First-principles data

crystal  space group  system  method  remark  result  experimental value
thortveitite-type In2Si2O7  -  -  DD-r²SCANH  -  theoretical direct gap Eg,dir 6.326 eV  -
RhSbS  P2_13  -  HLE17  -  theoretical direct gap Eg,dir 1.172 eV  -
ZnAsS3  C2/m  -  DD-r²SCANH  -  theoretical direct gap Eg,dir 3.147 eV  -
ordered CdSe0.25Te0.75  Pm  -1.5% (001) biaxial strain  HSE06 hybrid DFT  -  theoretical direct gap Eg,dir 1.295 eV; strain energy 3.050 meV/atom; direction-averaged in-plane stress σip (positive for tension) -0.967 GPa  -
Ag2InAlSe4  I-4  -  TASK  -  theoretical direct gap Eg,dir 1.822 eV  -
Cs2CaI4  I4/mmm  +1.6% (001) biaxial strain  DFT (PBEsol)  -  theoretical direct gap Eg,dir 3.743 eV  -
Sn3P4  P-43m  -  DFT (PBEsol)  -  theoretical direct gap Eg,dir 0.773 eV  -
MgHgSi2P4  I-4  -  HSE06 hybrid DFT  -  theoretical direct gap Eg,dir 2.229 eV  -
In2Ga2S3Se  P3m1  at a pressure of 1.5 GPa  HSE06+D3  -  theoretical direct gap Eg,dir 1.882 eV  -
ordered Cd0.75Hg0.25Te  R3m  uniaxial strain ε = +0.75% along [1-100]  DFT (PBEsol)  doubtful: the gap is so narrow that the bands may be crossed or inverted  theoretical direct gap Eg,dir 0.105 eV  Cd0.75Hg0.25Te (alloy, F-43m): optical gap 1.15 eV (film, electrodeposited as x = 0.72, annealed at 300 C with Hg loss, optical absorption)
Cu2Hg2Sc2TeS5  P1  -  r2SCAN meta-GGA  -  theoretical direct gap Eg,dir 0.862 eV  -
ordered Sc0.5Al0.5N  P3m1  (0001) plane strained biaxially by -2.4%, remaining dimensions unchanged  RS-DDH  -  theoretical direct gap Eg,dir 4.351 eV  -
AlNbO4  Cmmm  +2% (100) biaxial strain  DD-r²SCANH  -  theoretical direct gap Eg,dir 3.761 eV  -
chalcopyrite ZnGeP2  -  -  DD-RSH-CAM  -  theoretical direct gap Eg,dir 1.950 eV  smallest direct gap 2.37 eV (chalcopyrite, 298 K)
Cu2GeSSe2  Cmc2_1  (010) plane strained biaxially by +2.4%, remaining dimensions unchanged  B3LYP  -  theoretical direct gap Eg,dir 1.016 eV  -
ScTaO4  C2/m  -  DFT-LDA  -  theoretical direct gap Eg,dir 4.089 eV  -
ordered Ga0.25Al0.75Sb  Amm2  -  HSE06 hybrid DFT  -  theoretical direct gap Eg,dir 1.174 eV  -
InB3N4  Cm  -1% (001) biaxial strain  r2SCAN meta-GGA  -  theoretical direct gap Eg,dir 0.787 eV  -
CdHgZn2S4  Cm  uniaxial strain ε = +0.75% along [010]  HLE16  -  theoretical direct gap Eg,dir 2.256 eV  -
Sr5MgO6  C2/m  -  PBEsol0  -  theoretical direct gap Eg,dir 5.638 eV  -
Sc2InN3  P-3m1  -3.6% (0001) biaxial strain  GW (G₀W₀@r²SCAN)  -  theoretical direct gap Eg,dir 3.032 eV  -
ZrPtGe  F-43m  -  DFT (PBEsol)  -  theoretical direct gap Eg,dir 1.872 eV  -
BaMgB2O5  C2  +1% biaxial strain in the (100) plane, other dimensions held  HSE06 hybrid DFT  -  theoretical direct gap Eg,dir 6.362 eV; strain energy 1.110 meV/atom; direction-averaged in-plane stress σip (positive for tension) 1.313 GPa  -
LiIn2NbO6  R3  -  HSE06 hybrid DFT  -  theoretical direct gap Eg,dir 4.539 eV  -
BaMgTe2  R3m  -  HSE06 hybrid DFT  -  theoretical direct gap Eg,dir 2.357 eV  -
In2GaP3  P3m1  -2.25% (0001) biaxial strain  DFT-LDA  -  theoretical direct gap Eg,dir 0.443 eV  -
CuNbO3  C2/m  (100) plane strained biaxially by +3%, remaining dimensions unchanged  r2SCAN meta-GGA  -  theoretical direct gap Eg,dir 1.212 eV  unstrained CuNbO3 (C2/m): smallest direct gap 2.09 eV (powder, diffuse reflectance)
InAl5AsSb5  P3m1  +3% (11-20) biaxial strain  DFT-LDA  -  theoretical direct gap Eg,dir 0.204 eV  -
2H-ScCuO2  -  at a pressure of 2.5 GPa  HSEsol  -  theoretical direct gap Eg,dir 3.702 eV  ScCuO2 (3-layer polytype, R-3m) at ambient pressure: optical gap 3.88 eV (powder, UV-vis absorption spectra)
PdS2Cl6  P-1  -  HSE06+D3  -  theoretical direct gap Eg,dir 3.087 eV  -
NaGaSnO4  I-4  -  DD-r²SCANH  -  theoretical direct gap Eg,dir 5.821 eV  -
Tl2HgSiSe4  I-42m  -  HSE06 hybrid DFT  -  theoretical direct gap Eg,dir 1.469 eV  -